Computed values

* GeGaSbTe4, sheet: LDA (remark: doubtful: it includes the strain energy of another functional's geometry) ΔEf -0.07 eV atom⁻¹
* orthorhombic PbAl2ZrO6 (Imm2): PBEsol ΔEf -2.71 eV atom⁻¹
* rhombohedral Eu5ZrSn4O15 (R-3m): PBE+U ΔEf -2.78 eV atom⁻¹
* rhombohedral ordered Cd0.25Zn0.75O (R3m): TPSS (remark: doubtful: it includes the strain energy of another functional's geometry) ΔEf -1.28 eV atom⁻¹
* SrBaPb2S6 (I-42m): PBEsol ΔEf -0.94 eV atom⁻¹
* MnPb3Se2Te2 (Pm): SevenNet-0 (machine-learned potential) (remark: not the ground state) ΔEf -0.39 eV atom⁻¹
* CaF2-type PtGa2: r2SCAN ΔEf -0.65 eV atom⁻¹
* monoclinic InAlAsSb (Pm): r2SCAN ΔEf -0.34 eV atom⁻¹
* orthorhombic ErCo6Al6 (Immm): PBE ΔEf -0.44 eV atom⁻¹
* HfZrO4 (I41/a): PBE (remark: doubtful: it includes the strain energy of another functional's geometry) ΔEf -3.46 eV atom⁻¹
* rhombohedral Ga2AlBAs4 (R3m): LDA ΔEf -0.15 eV atom⁻¹
* monoclinic ordered Ge0.5Sn0.5O2 (P21/c): r2SCAN ΔEf -1.81 eV atom⁻¹
* rhombohedral Pb7S4Se3 (R3m): PET-OMat-S (machine-learned potential) ΔEf -0.56 eV atom⁻¹
* monoclinic K8GaNbO8 (C2/m): r2SCAN (remark: doubtful: it includes the strain energy of another functional's geometry) ΔEf -1.60 eV atom⁻¹
* orthorhombic Pd3NiSi8 (Cmmm): LDA ΔEf -0.32 eV atom⁻¹
* trigonal LiTi3Se6 (P-3m1): SevenNet-l3i5 (machine-learned potential) (remark: doubtful: it includes the strain energy of another functional's geometry) ΔEf -1.17 eV atom⁻¹
* B2 CoAl: SevenNet-0 (machine-learned potential) ΔEf -0.64 eV atom⁻¹ [lab value: formation enthalpy = -26.4 kcal/mol (CsCl type)]
* orthorhombic InGaAsSb (Pmm2): rSCAN (remark: doubtful: it includes the strain energy of another functional's geometry) ΔEf -0.27 eV atom⁻¹
* tetragonal Ru4HfTaSi4 (P4/mmm): PBEsol ΔEf -0.56 eV atom⁻¹
* β-Si3N4 (P63/m), started as P63/m: PBE+D3(BJ) (remark: doubtful: it includes the strain energy of another functional's geometry) ΔEf -1.21 eV atom⁻¹ [lab value: formation enthalpy = -828 kJ/mol (powder, 298.15 K, fluorine combustion calorimetry)]
* Al2Ir (P4/mmm): PBE ΔEf -0.66 eV atom⁻¹
* Nb3Cr3Ga2 (Pmm2): PET-OMat-S (machine-learned potential) ΔEf 0.01 eV atom⁻¹
* Mg4ZnO5 (I4/mmm): PBE+D2 (remark: doubtful: it includes the strain energy of another functional's geometry) ΔEf -2.52 eV atom⁻¹
* W2MoReS8 (P-6m2): PBE+D3(BJ) ΔEf -0.83 eV atom⁻¹